Ni2GaO4 in Imma
functional: r2SCAN+U
heat of formation: -1.4 eV per atom

CsHg₂Li₃S₄ in P3m1
functional: r2SCAN+rVV10
D_calc: 5.15 g/cm³
decomposition energy ΔE_d (compound minus competing phases): 80 meV per atom
crystal binding energy relative to isolated atoms: 2.91 eV per atom

LuPtP in P-6m2
functional: DFT-r2SCAN
D_calc: 12.22 g/cm³
decomposition energy ΔE_d (compound minus competing phases): -23 meV per atom
crystal binding energy relative to isolated atoms: 5.88 eV per atom
DOS(E_F): 0.32 per eV per atom

K2Pb2O3 in I213, no spin
functional: DFT-PBE
heat of formation: -1.3 eV per atom

AlOs₃Y₂ in R3̄m
functional: DFT-r2SCAN
heat of formation: -0.4 eV per atom

AlF₄Tl in C2/c
functional: DFT-PBEsol
D_calc: 6.24 g/cm³
expt.: AlF4Tl (phase not stated): density = 6.1 g/cm³

CoB2O4 in Pc
functional: DFT-r2SCAN
heat of formation: -2.1 eV per atom

CdCl₄Na₂ in I4̄2d
functional: r2SCAN+rVV10
net magnetization: 0.0 μB per atom

Br₂ClISe₂ in R3
functional: DFT-HSE06
calculated lowest direct bandgap: 2.59 eV

B₂Ir₈Lu₅Os₃ in P3m1
functional: DFT-r2SCAN
cell volume per atom: 16 Å3/atom

CuIMnSe in Cc
functional: DFT-r2SCAN
largest altermagnetic band splitting: 0.23 eV
mean altermagnetic spin-splitting energy ⟨ΔE⟩: 0.044 eV
altermagnetic (AM) stabilisation energy ΔE = min(E_non-AM) − min(E_AM): 6.6 meV per magnetic atom

Fe3Sb2 in P-6m2
functional: DFT-r2SCAN
net magnetization: 1.5 μB per atom

Au₄Mg₂PbZn in P6₃/mmc
functional: DFT-r2SCAN
D_calc: 12.17 g/cm³
decomposition energy ΔE_d (compound minus competing phases): 42 meV per atom
crystal binding energy relative to isolated atoms: 3.03 eV per atom
DOS(E_F): 0.27 per eV per atom

Cl₄Cu₂F₂Hf in Fmmm
functional: r2SCAN+rVV10
shear modulus G: 14 GPa
Young's modulus E: 36 GPa

LaPd2Al3 in Cmcm
functional: DFT-r2SCAN
heat of formation: -0.8 eV per atom

BiOI in Cmcm
functional: DD-r2SCANH with spin-orbit coupling
bandgap difference (lowest direct − fundamental, DD-r2SCANH): 0.26 eV

CoNi in Pnma
functional: DFT-PBE
calculated electronic band gap: 0.0 eV

Mn₃O₁₂PrTe₂ in P1
functional: DFT-r2SCAN
D_calc: 5.62 g/cm³

GaLuO₆W in P312
functional: DFT-HSE06
heat of formation: -2.5 eV per atom

F₆HfRb₂ in P3̄m1
functional: DFT-HSE06
calculated electronic band gap: 9.5 eV

Cs2MnRhH6 in C2/m
functional: DFT-r2SCAN
heat of formation: -0.3 eV per atom

P₂Ti in Pnma
functional: a learned potential, at 300 K with vibrations, on a structure that the potential relaxed and DFT didn't
volume at 300 K from a machine-learned potential including vibrational effects: 14.21 Å3/atom

LuNS₂Si in P2₁
functional: DFT-HSE06
heat of formation: -1.6 eV per atom

Nd₃Pt₇Sb₄ in C2/m
functional: DFT-r2SCAN
cell volume per atom: 21 Å3/atom
expt.: volume = 20.31 Å³/atom (diffraction)

BiI₃Se₂Sn₂ in Cmc2₁
functional: DD-RSH-CAM with spin-orbit coupling
calculated electronic band gap: 1.4 eV

C₆Cs₂N₆ReSc in Fm3̄m, without spin polarization
functional: DFT-r2SCAN
heat of formation: -0.5 eV per atom

MgN₄TiV₂ in Pmma
functional: DFT-r2SCAN
B_0: 287 GPa

K₂Ni₃Se₄ in Fddd
functional: DFT-HSE06
calculated electronic band gap: 1.7 eV

NaBiMgIrO6 in R3
functional: DFT-r2SCAN
D_calc: 7.33 g/cm³
decomposition energy ΔE_d (compound minus competing phases): 52 meV per atom
crystal binding energy relative to isolated atoms: 4.41 eV per atom

I₁₀La₆Ni in P1̄
functional: DFT-HSE06
calculated electronic band gap: 0.3 eV

Fe₂Si₂Sr in I4/mmm
functional: DFT-r2SCAN
net magnetization: 0.0 μB per atom

Cu2Si2S5 in P1
functional: HSEsol
cell volume per atom: 18 Å3/atom